DFT results

Experiment gives CsSnI3 (Pnma) a volume of 43.59 Å³/atom (300 K, diffraction).
Task: estimate the r2SCAN+rVV10 result for CsSnI3 (P4/mbm).
Answer: volume 46 Å³ per atom